Computed values

Formula; Symmetry; Case; Method; Result; measured
EuMnI4; P2/m; -; r²SCAN+U+rVV10; band centre from the valence band top (filled shells, I 5p) -3.86 eV; -
RhBi2; Pnnm; -; r²SCAN+rVV10; "mean Bader charge (Rh) -0.54 e; mean Bader charge (Bi) 0.27 e"; -
hcp Ru; -; -; r2SCAN; "elastic constant (C11) 610 GPa; elastic constant (C12) 200 GPa; elastic constant (C13) 188 GPa; elastic constant (C33) 693 GPa; elastic constant (C44) 198 GPa"; C11 562.6 GPa (hcp), C12 188 GPa (hexagonal, single crystal, 298 K), C13 168 GPa, C33 624.2 GPa (hcp), C44 180.6 GPa (hcp)
Cs4Dy3HoSe8; R-3m; -; r²SCAN+rVV10; "electron density of states mass 1.1 m_e; effective density of conduction states at 300 K 3e+19 per cm³; distance to the next conduction band 0.00 eV; hole mass 0.72 m_e; hole density of states mass 1.5 m_e; effective density of valence states at 300 K 4.6e+19 per cm³"; -
TmZn12; I4/mmm; -; r2SCAN; "elastic constant (C11) 202 GPa; elastic constant (C12) 38.3 GPa; elastic constant (C13) 60.2 GPa; elastic constant (C33) 153 GPa; elastic constant (C44) 65.4 GPa; elastic constant (C66) 51.7 GPa"; -
Ag2ZnSiTe4; I-42m; -; r²SCAN+rVV10; "mean Bader basin volume (Ag) 24.7 Å³; mean Bader basin volume (Zn) 17.6 Å³; mean Bader basin volume (Si) 16.9 Å³; mean Bader basin volume (Te) 37.9 Å³"; -
La2Pd4SnSi3; P-4m2; tin-119 Mössbauer spectra; r2SCAN; "isomer shift against CaSnO3 or SnO2 (Sn) 1.76 mm/s; quadrupole splitting (Sn) 1.50 mm/s; field gradient Vzz (Sn) -18.1 ×10²¹ V/m²; field gradient's asymmetry (Sn) 0.00"; -
Mg6IrIn2; P-62m; -; r2SCAN; "elastic constant (C11) 104 GPa; elastic constant (C12) 32.0 GPa; elastic constant (C13) 31.0 GPa; elastic constant (C33) 89.6 GPa; elastic constant (C44) 25.6 GPa"; -
Ag4NiTeO6; P-1; -; r²SCAN+U; volume 13.8 Å³/atom; -
moganite-type AlPO4; P2/c; -; r²SCAN shifted to the HSE06 gap; "onset of direct absorption at 1 per μm 9.07 eV; calculated onset above band gap 1.36 eV; onset of direct absorption at 10 per μm 9.59 eV; direct absorption at 589 nm 0.00 per μm; efficiency of an ideal solar cell 0.5 μm thick by direct absorption 0.0 %"; -
FrCrBr3; C2/m; -; r²SCAN+U+rVV10; hole mass (along b) 1.8 m_e; -
Ba4RhAg2; C2/m; -; r2SCAN; volume 38.8 Å³/atom; -